Within vdW-DF-cx, AgPt (space group P4/mmm) is found to have a cell volume per atom of 16 Å³ per atom.
TaSiC2 (space group P-4m2) was studied in r2SCAN, where its ΘD (elastic) equals 431.4 K.
Within PET-OMAD-S+D3(BJ) (machine-learned potential), rorisite (CaFCl) (at 2 GPa) is found to have a κl,avg (300 K) of 5.588 W/mK, an in-plane (⊥ c) lattice thermal conductivity at 300 K of 6.431 W/mK, a lattice contribution to the c-axis thermal conductivity at 300 K of 3.902 W/mK and a directionally averaged lattice thermal conductivity at 300 K without isotope scattering of 5.705 W/mK.
rubidium azide (space group P4/mmm) (-1.5% biaxial strain parallel to (100)) was studied in r2SCAN, where its strain energy per atom equals 2.050 meV per atom and its mean in-plane normal stress in the tension-positive convention equals -0.923 GPa.
NaCl-type scandium monophosphide (at 16 GPa) was studied in r2SCAN, where its cell volume per atom equals 17 Å³ per atom. When ScP (Fm-3m) at ambient pressure is measured, the volume is 18.74 Å³/atom (diffraction).
Within PBEsol, CoOsAl2 (space group P4/mmm) is found to have a volumetric mass density of 10.04 g cm⁻³, an average nearest-neighbor distance ⟨dNN⟩ of 2.535 angstrom, an avg. distance from Os to its 8 NNs of 2.535 angstrom and an avg. distance from Co to its 8 NNs of 2.535 angstrom.
Within PBE, β1-NiZn (space group P4/mmm) is found to have a near-Fermi-level density of states (DOS, window half-width ≈ 0.2 eV) of 0.309 states/eV per atom and an average Fermi velocity of 7.595 10⁵ m/s.
AgAu2 (space group I4/mcm) was studied in PBE, where its near-Fermi-level density of states (DOS, window half-width ≈ 0.2 eV) equals 0.293 states/eV per atom.